According to HSE06, MgZr₂N₂Se₂ in R-3m, rhombohedral has a calculated minimum vertical gap between the valence and conduction bands of 2.91 eV.
At the HSE06 level, KLiHgCl₄ (potassium lithium mercury chloride) in Ama2, orthorhombic shows a calculated minimum vertical gap between the valence and conduction bands of 4.28 eV.
According to HSE06, SiC in Pbca, orthorhombic has a calculated minimum vertical gap between the valence and conduction bands of 3.93 eV. In experiments on SiC (3C, F-43m), the smallest direct gap is 5.8 eV (X5v-X1c critical point transition, assigned with band calculation, reflectivity).
According to HSE06, LiCuSe (lithium copper selenide) in P4/nmm, tetragonal has a calculated minimum vertical gap between the valence and conduction bands of 2.02 eV.
According to PBE, Rb3BO3 in Cmcm has a calculated minimum vertical gap between the valence and conduction bands of 1.94 eV.
According to r2SCANh, LuZr₂O₅F in Imm2, orthorhombic has a calculated minimum vertical gap between the valence and conduction bands of 5.42 eV, a theoretical density of 7.34 g/cm³ and a decomposition energy (negative if stable) of 59 meV atom⁻¹.
According to PBE, KCuS (potassium copper sulfide) in Pnma, orthorhombic has a calculated minimum vertical gap between the valence and conduction bands of 1.89 eV.
At the HSE06 level, Ho2PoS2 in Immm (remark: 4f levels left out) shows a calculated minimum vertical gap between the valence and conduction bands of 2.48 eV.
According to HSE06+D3, Cu₄TiSe₄ (copper titanium selenide) in P-43m, cubic has a calculated minimum vertical gap between the valence and conduction bands of 2.33 eV, a theoretical density of 6.00 g/cm³ and a decomposition energy (negative if stable) of -2 meV atom⁻¹. When it is measured, the smallest direct gap is 1.35 eV (cubic, Cu-disordered, powder, UV-Vis spectrophotometry).
At the r²SCAN level, LiAuCl2 in R-3m shows a calculated minimum vertical gap between the valence and conduction bands of 3.59 eV.
According to HSE06, Cs4I3Cl in P4/mmm has a calculated minimum vertical gap between the valence and conduction bands of 4.95 eV.
According to r2SCANh, BeSiN₂ in Pmc2₁, orthorhombic has a calculated minimum vertical gap between the valence and conduction bands of 7.03 eV, a theoretical density of 3.28 g/cm³ and a decomposition energy (negative if stable) of -139 meV atom⁻¹. Experiment gives BeSiN2 (wurtzite, P63mc) a density of 3.24 g/cm³ (X-ray density).
At the HSE06+D3 level, P₄O₈ in C2/c, monoclinic shows a calculated minimum vertical gap between the valence and conduction bands of 5.74 eV and a theoretical density of 2.59 g/cm³. Experiment gives P4O8 (phase not stated) a density of 2.54 g/cm³ (single crystal, 296 K).
According to HSEsol, NaAlSe2 in I4/mcm has a calculated minimum vertical gap between the valence and conduction bands of 3.58 eV and a theoretical density of 3.87 g/cm³.
At the r2SCAN+U level, NaLa₂FeO₆ (sodium lanthanum iron oxide) in P2₁/c, monoclinic shows a calculated minimum vertical gap between the valence and conduction bands of 1.76 eV.
At the PBE level, Bi₂Si₂O₇ in P-1, triclinic (NM calculation) shows a calculated minimum vertical gap between the valence and conduction bands of 3.08 eV.